[HSEsol] Ag₁₆In₈Al₇BSe₃₂ (space group I4̄): average volume per atom = 25.1 A^3/atom
[HSE06] ScB3O6 (space group C2): average volume per atom = 11.6 A^3/atom
[r²SCAN] ε-TiO: average volume per atom = 10.2 A^3/atom; vs observed: TiO (Fm-3m): volume 9.11 Å³/atom (diffraction)
[r²SCAN+rVV10] La₄Sb₂O (space group I4/mmm): average volume per atom = 28.8 A^3/atom
[HSE06] PbHfO₃ (lead hafnium oxide) (space group I4/m): average volume per atom = 17.4 A^3/atom; vs observed: PbHfO3 (Pbam): volume 14.10 Å³/atom (100 K, diffraction)
[r²SCAN] YGeO (space group P4/nmm): average volume per atom = 18.3 A^3/atom
[r²SCAN] Mo₃B₄ (molybdenum boride) (space group Immm): average volume per atom = 9.6 A^3/atom
[r²SCAN+rVV10] 2H-WS₂ (space group P6₃/mmc), ISPIN = 1: average volume per atom = 18.3 A^3/atom; vs observed: WS2 (P63/mmc): volume 17.68 Å³/atom (diffraction)
[r²SCAN+rVV10] La7TeBr12 (space group R-3): average volume per atom = 35.0 A^3/atom
[r²SCAN] BiInO₂ (bismuth indium oxide) (space group P6₃/mmc): average volume per atom = 16.8 A^3/atom
[r²SCAN+rVV10] LiReO2F4 (space group P-421m): average volume per atom = 11.8 A^3/atom
[r²SCANh] Cu₁₆In₇Al₈SbSe₁₆S₁₆ (space group P1): average volume per atom = 21.4 A^3/atom
[r²SCAN] Pd₄Cu₃Ga₂ intermetallic (space group P3̄m1): average volume per atom = 13.5 A^3/atom
[HSEsol] Bi₃MnNb₁₂O₃₆ (bismuth manganese niobium oxide) (space group P1): average volume per atom = 12.5 A^3/atom
[r²SCANh] Sr₂₄W₇PO₄₈ (space group P1̄): average volume per atom = 14.0 A^3/atom
[HSEsol] Pb7ZnGa16Te16Se16 (space group P1): average volume per atom = 28.7 A^3/atom
[r²SCAN] Ca₂PdGe₃ (calcium palladium germanide) (space group P6/mmm): average volume per atom = 21.9 A^3/atom; vs observed: volume 21.82 Å³/atom (diffraction)
[r²SCAN] Mg7Hg2 (space group P-3m1): average volume per atom = 21.4 A^3/atom
[r²SCAN] Pr3ErO6 (space group R-3): average volume per atom = 16.9 A^3/atom
[r²SCAN] Sc₄S₃ (scandium sulfide) (space group Cmcm): average volume per atom = 18.5 A^3/atom
[HSE06] M-fergusonite PrNbO₄: average volume per atom = 13.6 A^3/atom
[r²SCAN+rVV10] alpha-BaZn₂As₂ (space group Pnma): average volume per atom = 22.8 A^3/atom; vs observed: volume 23.19 Å³/atom (diffraction)
[r²SCAN+rVV10] CsNa5As2 (space group Immm): average volume per atom = 32.5 A^3/atom
[r²SCAN+rVV10] NaBi₃Se₅ (sodium bismuth selenide) (space group C2/m): average volume per atom = 28.2 A^3/atom
[r²SCAN+rVV10] Ca₃MgTe₄ (calcium magnesium telluride) (space group Cmmm): average volume per atom = 30.6 A^3/atom
[r²SCAN+rVV10] TlSbTe₂ (space group R3̄m): average volume per atom = 33.3 A^3/atom; vs observed: volume 32.93 Å³/atom (diffraction)
[r²SCAN] SmPdGa intermetallic (space group Pnma): average volume per atom = 20.3 A^3/atom
[r²SCAN] La4Bi3Te (space group I4/mmm): average volume per atom = 36.2 A^3/atom
[HSE06+D3] MoS₂ (molybdenum sulfide) (space group P6₃/mmc): average volume per atom = 16.6 A^3/atom; vs observed: volume 17.73 Å³/atom (diffraction)
[r²SCAN] Co13Ni16 (space group I-43m): average volume per atom = 10.8 A^3/atom
[HSE06+D3] Mg₂NbN₃ (magnesium niobium nitride) (space group Cmcm): average volume per atom = 11.8 A^3/atom
[r²SCAN] MnNi₅ intermetallic (space group Cmmm): average volume per atom = 11.0 A^3/atom